First-principles data

Crystal, Space group, System, lab value, Functional, Volume [A^3/atom]
ZnBeTe2, R3m, under biaxial strain of +1.5% in the (0001) plane, -, PET-OMAD-S (machine-learned potential), 26
AlGaCu2S4, I-42m, -, -, HSE12s, 19
SnNi6Ta, P4/mmm, -, -, PBEsol, 12
In3Pd2, P-3m1, uniaxially strained by -2.4% along [0001], -, MACE-MPA-0 (machine-learned potential), 20
Zn4CuRuLa2, Amm2, -, -, r2SCAN, 19
Ge3Si3C2, Pmm2, -, -, r²SCAN+SOC, 16
NbRuCu2, P4/mmm, -, -, LDA, 13
Sr6ZrO8, Fm-3m, -, -, MACE-MPA-0 (machine-learned potential), 18
Ag3ScY, Cmcm, -, -, PBEsol, 20
In6NP2As3, P3m1, under biaxial strain of +1% in the (0001) plane, -, r²SCAN+D3(BJ)-ATM, 25
SnPbCd2SeTe3, Pm, -, -, r²SCAN50+SOC, 34
YFI2, P63/mmc, -, -, vdW-DF, 30
SnAg2SeSTe, Cc, -, -, r²SCANh, 28
GaTaTiC, P-3m1, -, -, GAM, 14
InSc3N4, Pm-3m, at 7.5 GPa, -, optB86b-vdW, 11
rock salt scandium(III) nitride, Fm-3m, under biaxial strain of -3% in the (110) plane, unstrained ScN (Fm-3m): volume 10.94 Å³/atom (diffraction), r2SCAN, 11